Computed values

When monoclinic SrMg3SnN4 (space group Cm) ((001) in-plane biaxial strain of +1.5%) is calculated with rMS-RPBEl, the cell volume per atom is 14.8 Å^3/atom.
When Pt4S2SeOTe4 (space group Cm) is calculated with rVV10, the cell volume per atom is 21.7 Å^3/atom.
We ran SCAN on tetragonal AgCuZnAl (space group P4mm) and found that its cell volume per atom is 13.9 Å^3/atom.
When Ni10SnSb (space group C2/m) is calculated with HISS, the cell volume per atom is 11.6 Å^3/atom.
As measured, SnCu (P63/mmc) has a volume of 19.33 Å³/atom (diffraction). We ran PBEsol on NiAs-type SnCu (space group P6_3/mmc) and found that its cell volume per atom is 18.3 Å^3/atom.
Measurements on MgF2 (P42/mnm) find a volume of 10.88 Å³/atom (diffraction). When PdF2-type MgF2 is calculated with PBEsol, the cell volume per atom is 10.0 Å^3/atom.
We ran MACE-MPA-0 (machine-learned potential) on hexagonal Nb2CN (space group P6_3/mmc) and found that its cell volume per atom is 11.2 Å^3/atom.
When tetragonal ScZrV2Sb2 (space group I4mm) is calculated with rev-vdW-DF2, the cell volume per atom is 19.3 Å^3/atom.
We ran SevenNet-0+D3(BJ) (machine-learned potential) on trigonal GaAl2BP4 (space group P3m1) and found that its cell volume per atom is 17.8 Å^3/atom.
We ran N12 on InCu2Ga3O6 (space group C2/m) and found that its cell volume per atom is 11.6 Å^3/atom.
When MgTiZn2 (space group Fm-3m) is calculated with MACE-MPA-0 (machine-learned potential), the cell volume per atom is 15.8 Å^3/atom.
We ran rVV10 on monoclinic TeSe2 (space group C2) (uniaxially strained by -1.6% along [010]) (remark: doubtful: it relaxed to a cell whose proportions differ from the given one's by over 8%) and found that its cell volume per atom is 29.1 Å^3/atom.
When hexagonal RbAlSi (space group P-6m2) is calculated with rSCAN, the cell volume per atom is 30.3 Å^3/atom.
In the lab, GeO2 (P42/mnm) shows a volume of 9.26 Å³/atom (diffraction). We ran r2SCAN on rutile GeO2 (space group P4_2/mnm) and found that its cell volume per atom is 9.3 Å^3/atom.
When SnSi2 (space group P3m1) (+1.2% biaxial strain in the (0001) plane) is calculated with r2SCAN, the cell volume per atom is 25.2 Å^3/atom.
When unstrained FePt3 (Pm-3m) is measured, the volume is 14.42 Å³/atom (diffraction). We ran PBEsol on L12 FePt3 (space group Pm-3m) ((001) in-plane biaxial strain of +0.8%) (remark: not the ground state) and found that its cell volume per atom is 14.5 Å^3/atom.
When orthorhombic AgRhGeS4 (space group Imma) is calculated with PET-OMAD-S (machine-learned potential), the cell volume per atom is 18.4 Å^3/atom.
We ran PET-OMat-S (machine-learned potential) on monoclinic Mg2ZnO3 (space group Cc) ((001) in-plane biaxial strain of +2.4%) and found that its cell volume per atom is 12.7 Å^3/atom.
Measurements on TaSe2 (P63/mmc) at ambient pressure find a volume of 21.75 Å³/atom (diffraction). We ran rVV10 on 3R-TaSe2 (space group R3m) (P = 4 GPa) and found that its cell volume per atom is 21.3 Å^3/atom.
When trigonal TlMgRhI6 (space group P312) is calculated with r2SCAN-L, the cell volume per atom is 38.7 Å^3/atom.
We ran HSE06 on orthorhombic W3Rh5 (space group Amm2) and found that its cell volume per atom is 14.2 Å^3/atom.
We ran PET-MAD-S 1.6+D3(BJ) (machine-learned potential) on cubic Ba2LuAuO6 (space group Fm-3m) and found that its cell volume per atom is 14.3 Å^3/atom.
We ran PBEsol on tetragonal Ca3SnS4 (space group P4/mmm) and found that its cell volume per atom is 22.8 Å^3/atom.
We ran r2SCAN on NbRuSi (space group P-6m2) (+1% biaxial strain in the (10-10) plane) and found that its cell volume per atom is 14.9 Å^3/atom.